Task: estimate the HSE06 hybrid DFT result for tetragonal ordered Rb$_{1.5}$K$_{0.5}$Se in P$\bar{4}$m2.
Answer: calculated minimum vertical band gap 2.743 eV

Q: What does r2SCAN meta-GGA give for rock-salt InP in Fm-3m (-2.25% uniaxial strain along [111])?
A: The volume per atom is 21 A^3/atom.
Experimentally, unstrained InP (F-43m) has a volume of 25.03 Å³/atom (diffraction).

Q: What does PET-MAD-S 1.6 (machine-learned potential) give for Pb4SnS4Se in R-3m (-2% biaxial strain in the (0001) plane)?
A: The strain energy is 4.695 meV atom⁻¹ and the average in-plane stress (tensile positive) is -1.388 GPa.

Task: estimate the r2SCAN meta-GGA result for monoclinic In$_2$BiSbSe$_4$ in P2/m (+1.6% equibiaxial strain in (001)).
Answer: strain energy 2.874 meV atom⁻¹ and average in-plane stress (tensile positive) 1.027 GPa

Task: estimate the G0W0+BSE result for orthorhombic LaScO$_3$ in Pnma.
Answer: 589 nm refractive index with excitonic contributions included 2.093
In experiments on LaScO3 (Pnma), the refractive index is 2.11 (film, ellipsometry at 400 nm).

Q: What does HISS give for Ag4Cu4BiSb3 in P-43m?
A: The density of states N(E) averaged over approximately E$_F$ ± 0.4 eV is 0.318 states/eV per atom, the maximum zone-centre phonon frequency ω$_{max}$ of the modelled cell is 182.3 cm-1 and the energy relative to the composition-weighted average of AgCuSb and AgCuBi in their F$\bar{4}$3m forms is 0.453 meV atom⁻¹.

Q: What does r2SCAN meta-GGA give for cubic intermetallic LiInCu$_4$ in F$\bar{4}$3m (remark: without LO-TO splitting)?
A: The highest phonon wavenumber at q = 0 (without LO–TO splitting) is 315 cm-1.

Task: estimate the r2SCAN+rVV10 result for LaPtSn in P-6m2 (-2.4% biaxial strain in the (11-20) plane).
Answer: density of states N(E) averaged over approximately E$_F$ ± 0.2 eV 0.388 states/eV per atom, Fermi-surface average of v$_F$ 5.091 10⁵ m/s and average in-plane stress (tensile positive) -2.705 GPa